Calculated properties

Formula & Symmetry & Functional & Remark & Average volume per atom [Å³/atom] & expt. \\
\hline
ZrTi6Sb6 & P6/mmm & GGA-PBEsol & - & 19.3 & - \\
neptunium arsenide & Fm-3m & GGA-PBEsol & - & 23.4 & volume = 24.67 Å³/atom (diffraction) \\
As9Se4S2 & P-1 & r2SCAN+D3(BJ) & doubtful: the cells may differ in a second way, such as a distortion that only some of them made, so their differences needn't come from the stated change & 21.7 & - \\
BeCd4Se5 & I-4 & GGA-PBEsol & - & 25.4 & - \\
CuAgV2O6 & Immm & r²SCAN & - & 9.8 & - \\
Cs2AlGaH4 & Pm & GGA-PBEsol & - & 22.2 & - \\
TaRh2Ni & I4/mmm & r²SCAN & - & 13.9 & - \\
Ge2ZrF8 & C2/m & rVV10 & - & 15.6 & - \\